We ran PET-OMat-S (machine-learned potential) on Sb (Pm-3m, #221) and found that its V/N is 29.6 Å3/atom. Measurements on Sb (Pm-3m) find a volume of 31.55 Å³/atom (diffraction). When post-perovskite CaIrO3 is calculated with PBEsol, the V/N is 11.2 Å3/atom. Experimentally, it has a volume of 11.31 Å³/atom (293 K, diffraction). We ran r²SCAN on NiCO3 (R-3c) (remark: not the ground state) and found that its V/N is 8.9 Å3/atom. In the lab, it shows a volume of 9.05 Å³/atom (diffraction). We ran MACE-MPA-0 (machine-learned potential) on lonsdaleite Si (+3% (0001) biaxial strain) and found that its V/N is 21.6 Å3/atom. Measurements on unstrained Si (Fd-3m) find a volume of 20.02 Å³/atom (diffraction). When the Fe-Co-Pt-Ni compound Fe4Co2PtNi (C2/m, #12) is calculated with EAM (force field), the V/N is 11.5 Å3/atom. We ran PBEsol on BiInH6 (bismuth indium hydride) (P4/mmm, #123) (P4/mmm ordering, 33% unlike pairs) and found that its V/N is 16.0 Å3/atom. We ran rigid-ion Morse (force field) on SnGeSi2O8 (P1) (-1.2% biaxial strain in the (001) plane) and found that its V/N is 16.1 Å3/atom. We ran MACE-MPA-0+D3(BJ) (machine-learned potential) on NaBiZr2O6 (sodium bismuth zirconium oxide) (P4mm, #99) and found that its V/N is 14.8 Å3/atom.